First-principles data

| Compound | Symmetry | Case | measured | Method | Remark | Result |
|---|---|---|---|---|---|---|
| Pb2CoZnS4 | P4/mmm | at 3 GPa | - | BLYP | - | density of states within about 0.2 eV of the Fermi energy 0.543 states/eV per atom; near-EF spin polarization -71.75 %; maximum local spin moment 1.198 μ_B |
| Ga2Ru | P4/mmm | - | - | GGA-PBEsol | without LO-TO splitting | highest-frequency Γ mode without LO–TO splitting 283 cm^-1 |
| V3WC4 | Pm-3m | - | - | GGA-PBEsol | - | density of states within about 0.2 eV of the Fermi energy 0.533 states/eV per atom |
| ordered Ga0.75In0.25N | I4/mmm | in the unit cell of Sc3InN4 | - | GGA-PBEsol | - | min. optical phonon freq. at Γ (imag. as negative) -190.4 cm^-1 |
| hcp Re | P63/mmc | - | - | vdW-DF-C09 | - | ρλ perpendicular to the c-axis 6.724 10⁻¹⁶ Ω m²; c-axis resistivity–mean free path product 4.429 10⁻¹⁶ Ω m² |
| Mn3FeCr8O16 | Cm | - | - | PBE+U | - | volume 11 Å3/atom |
| CoRuNi2Ge4 | Pm | - | - | GGA-PBE | doubtful: it includes the strain energy of another functional's geometry | heat of formation -0.2 eV per atom |
| CuPt | P4/mmm | - | - | GGA-PBE | - | mean carrier speed at the Fermi energy 4.122 10⁵ m/s |
| TaW4 | Fmmm | - | - | TPSS | - | density of states within about 0.2 eV of the Fermi energy 0.396 states/eV per atom |
| BaSrHf2O6 | Amm2 | +1% biaxial strain parallel to (001) | - | SevenNet-0 (machine-learned potential) | - | E_strain 2.833 meV per atom; half-trace of the in-plane stress tensor (compression negative) 3.082 GPa |
| Ca2WMoO8 | C2 | uniaxial strain ∥ [010]: -1.2% | - | GGA-PBE | - | distance from tungsten to the furthest atom in its first coordination sphere 1.892 angstrom; mean ε_trans 0.342 % |
| NiCu | Cmmm | under an applied pressure of 12 GPa | - | WC | - | mean carrier speed at the Fermi energy 3.423 10⁵ m/s |
| rock salt aluminium nitride | - | -4.5% biaxial strain parallel to (110) | AlN (F-43m): smallest direct gap 5.93 eV (film, spectroscopic ellipsometry) | GW (G0W0@PBE) | - | computed lowest direct bandgap 7.708 eV |
| ordered In2Te2.5S0.5 | Cm | - | - | SevenNet-l3i5+D3(BJ) (machine-learned potential) | - | heat of formation -0.3 eV per atom |
| CoC2N2S2 | - | freestanding sheet, in-plane uniaxial ε = +6%, ⊥ shortest lattice translation | - | GGA-PBEsol | - | maximum local spin moment 0.845 μ_B |
| Zn2InGaO5 | P6_3/mmc | +1.5% biaxial strain parallel to (0001) | - | PET-OMat-S (machine-learned potential) | - | volume 12 Å3/atom |
| Ba2InNbO6 (barium indium niobate) | P4/mmm | +3% biaxial strain parallel to (001) | - | GGA-PBEsol | doubtful: the gap is so narrow that the bands may be inverted | CBM effective mass 0.47 m_0 |
| MnPtCo6 | P4/mmm | shear strain of +2.25% between the [001] and [100] directions | - | GGA-PBEsol | not the ground state | maximum local spin moment 2.354 μ_B; shearing stress (τ) 3.204 GPa |
| CaLa2S4 (calcium lanthanum sulphide) | I-42d | (001) biaxial strain, ε∥ = +2%, ε⊥ = 0 | unstrained CaLa2S4 (Th3P4 type, I-43d): band gap 2.7 eV (powder) | HSE06@PBE | - | computed electronic band gap 3.3 eV |
| LuBiSc2O6 | P4/mmm | - | - | GGA-PBEsol | - | computed lowest direct bandgap 1.296 eV |
| ordered SnS0.2Se0.8 | R-3m | - | - | GGA-PBEsol | - | heat of formation -0.4 eV per atom |
| Pt5Pd3Si8 | Pm | under an applied pressure of 4.5 GPa | - | GGA-PBE | - | volume 15 Å3/atom |
| In2GaAlO6 | P-6m2 | - | - | GGA-PBE | - | computed electronic band gap 1.5 eV |
| LiNiBO3 (lithium nickel borate) | Cc | - | - | PBE+U | - | heat of formation -2.2 eV per atom |